How well do first-principles methods describe Al8C3N4 (R3m)?

### Volume
| source | value | notes |
|---|---|---|
| r²SCAN | 10.95 Å³/atom | calculated |
| lab | 10.93 Å³/atom | diffraction |